Task: estimate the DFT-PBEsol result for GeP8Si5 in Cc.
Answer: atomic volume 20.1 Å^3/atom

Q: What does DFT-PBE give for TaHfC2 in P-6m2?
A: The atomic volume is 13.9 Å^3/atom.

Q: What does rev-vdW-DF2 give for MoReSe4 in P-6m2?
A: The atomic volume is 20.3 Å^3/atom.

Q: What does rVV10 give for Sn2SeTe3 in P3m1?
A: The atomic volume is 31.4 Å^3/atom.

Q: What does PET-OMat-S (machine-learned potential) give for Al2GaInN4 in I-4?
A: The atomic volume is 12.1 Å^3/atom.

Q: What does DFT-PBE give for As2CaMn2 in P-3m1?
A: The atomic volume is 20.9 Å^3/atom.

Task: estimate the Stillinger-Weber (force field) result for Cd2SSe in Cm (-0.5% biaxial strain in the (100) plane).
Answer: atomic volume 26.1 Å^3/atom

Task: estimate the DFT-PBE result for La3AlB in Pm-3m.
Answer: atomic volume 29.6 Å^3/atom

Q: What does PET-MAD-S 1.6 (machine-learned potential) give for AsIn4N3 in Cm?
A: The atomic volume is 18.3 Å^3/atom.

Task: estimate the MACE-MPA-0 (machine-learned potential) result for Ta3W3N4 in P4mm (+0.5% uniaxial strain along [110]).
Answer: atomic volume 11.7 Å^3/atom

Task: estimate the vdW-DF2 result for CdO4Zn3 in Cm.
Answer: atomic volume 14.3 Å^3/atom

Task: estimate the DFT (LDA) result for F3MgN3Pt3 in Pm.
Answer: atomic volume 12.8 Å^3/atom

Q: What does MACE-MPA-0 (machine-learned potential) give for CdSnO3 in C2/m (-2% biaxial strain in the (010) plane)?
A: The atomic volume is 14.1 Å^3/atom.

Task: estimate the PBE+D3(BJ) result for bismuth monotelluride in Fm-3m.
Answer: atomic volume 32.9 Å^3/atom
Experimentally, it has a volume of 33.85 Å³/atom (diffraction).

Task: estimate the SCAN result for tungsten mononitride in P6_3mc.
Answer: atomic volume 11.6 Å^3/atom
In experiments on WN (P-6m2), the volume is 10.23 Å³/atom (diffraction).

Task: estimate the DFT-PBEsol result for AlAs2Ga2Sb in Cm ((001) plane strained biaxially by +2%).
Answer: atomic volume 25.4 Å^3/atom